formula, symmetry, case, experiment, method, remark, result
ZnCd2Te3, Cmc21, -, -, PET-MAD-S 1.6+D3(BJ) (machine-learned potential), -, "speed of sound (shear waves, polycrystal) 1.618 km s⁻¹; Debye characteristic temperature from elastic data 170.2 K"
Sc3WRu4, P4/mmm, -, -, optB86b-vdW, -, volume 15.8 Å^3/atom
orthorhombic AlW2C2, Immm, -, -, HSE06, -, computed band gap Eg 0.00 eV
tetragonal Co5Al4Si, P4/mmm, -, -, AM05, -, formation enthalpy -0.64 eV/atom
cubic WAl, Fd-3m, -, -, AM05, -, density of states within about 0.4 eV of the Fermi energy 0.325 states/eV per atom; directionally averaged bare plasma frequency 2.992 eV; direction-averaged ρλ 30.55 10⁻¹⁶ Ω m²; relative energy E_rel (reference: P4/nmm structure) 66.40 meV per atom
tetragonal LaMnFeSn2, I-4m2, -, -, r2SCAN, not the ground state, density of states within about 0.2 eV of the Fermi energy 0.554 states/eV per atom; spin polarization near the Fermi level -48.99 %; largest on-site spin moment 3.992 Bohr magnetons
MnZrF6, R-3, -, -, r2SCAN, doubtful, electron effective mass 1.95 m0
Cd2Be2SSe3, P3m1, -, -, PBEsol, without LO-TO splitting, highest-frequency Γ mode without LO–TO splitting 591 cm^-1
orthorhombic Sr2Au, Pnnm, "+2.4% biaxial strain in the (010) plane, other dimensions held", -, r²SCAN+SOC, -, density of states within about 0.2 eV of the Fermi energy 0.597 states/eV per atom; strain energy per atom 6.483 meV per atom; average of the two in-plane principal stresses (tension taken as positive) 0.994 GPa
tetragonal HfWGeSi3, P4mm, -, -, r2SCAN, -, volume 15.0 Å^3/atom
tetragonal BeAg2TiSe4, I-4, -, -, HSE06, -, formation enthalpy -0.71 eV/atom
2H-ScCuO2, -, +1% uniaxial strain along [0001], -, PBEsol, without LO-TO splitting, highest-frequency Γ mode without LO–TO splitting 724 cm^-1
IrAgCu6, P4/mmm, -, -, PET-MAD-S 1.6 (machine-learned potential), without LO-TO splitting, highest-frequency Γ mode without LO–TO splitting 229 cm^-1
cubic Ba2AuAs, Fm-3m, -, -, SCAN+rVV10, -, formation enthalpy -1.15 eV/atom
Na2PbHgCl6, R3, -0.75% uniaxial strain along [1-100], -, r2SCAN, -, strain energy per atom 0.094 meV per atom; uniaxial tensile stress (negative in compression) -0.147 GPa
SiGe, P21, -, -, LDA, -, mixing energy relative to Ge and Si in the P43212 structure 27.79 meV per atom
B2 MgTl, -, -, -, LDA, -, density of states within about 0.2 eV of the Fermi energy 0.360 states/eV per atom; Fermi velocity averaged over the Fermi surface 14.00 10⁵ m/s
PtAgCu6, P4/mmm, -, -, r²SCAN-L, -, density of states within about 0.2 eV of the Fermi energy 0.262 states/eV per atom
MnP-type RuP, -, -, -, r²SCAN+rVV10, -, density of states within about 0.2 eV of the Fermi energy 0.514 states/eV per atom
hexagonal Ti6InSn, P-6m2, -, -, SCAN+rVV10, -, formation enthalpy -0.32 eV/atom
Cd3Pt4Hg, I4/mmm, -, -, HSE06, -, density of states within about 0.2 eV of the Fermi energy 0.197 states/eV per atom; GH 56.15 GPa; Young's modulus (Voigt–Reuss–Hill average) 150.3 GPa; elastic stiffness constant C11 208.2 GPa; elastic stiffness constant C12 117.3 GPa; elastic stiffness constant C13 134.0 GPa
tetragonal Hf4RhPd, P4/mmm, -, -, PBEsol, without LO-TO splitting, highest-frequency Γ mode without LO–TO splitting 176 cm^-1
hexagonal Hf4GeC2P, P-6m2, -, -, PET-OMAD-S (machine-learned potential), -, volume 15.2 Å^3/atom
rhombohedral Sr4SnSe5, R-3m, -, -, PBEsol0, -, "elastic stiffness constant C33 78.73 GPa; elastic stiffness constant C44 40.75 GPa; νH 0.245; polycrystalline longitudinal sound velocity 4.271 km s⁻¹; speed of sound (shear waves, polycrystal) 2.483 km s⁻¹; Debye characteristic temperature from elastic data 266.1 K"
tetragonal LuZnGa3, I4mm, -, -, AM05, -, computed band gap Eg 0.00 eV
L12 CrPt3, Pm-3m, +1.5% biaxial strain in the (001) plane, unstrained CrPt3 (Pm-3m): volume 14.52 Å³/atom (diffraction), LAK, -, volume 15.6 Å^3/atom
TiTaAl6, P4/mmm, -, -, HSE06, -, computed band gap Eg 0.00 eV
hexagonal Hf2InN, P6_3/mmc, +2% biaxial strain in the (11-20) plane, -, HSE06, -, computed band gap Eg 0.00 eV
tetragonal GeNb2SiSb2, P-4m2, -, -, PET-OMat-S (machine-learned potential), -, "elastic stiffness constant C44 88.86 GPa; νH 0.243; polycrystalline longitudinal sound velocity 5.386 km s⁻¹; speed of sound (shear waves, polycrystal) 3.140 km s⁻¹; Debye characteristic temperature from elastic data 388.3 K"
monoclinic Rb2CN2, C2/m, -, -, HSE06, -, computed Eg^dir 4.175 eV
hexagonal Sr2Ag8ZnHg, P-6m2, -, -, mBEEF, -, density of states within about 0.4 eV of the Fermi energy 0.351 states/eV per atom
cubic TiCoCuIn, F-43m, -, -, HSE06, -, formation enthalpy 0.01 eV/atom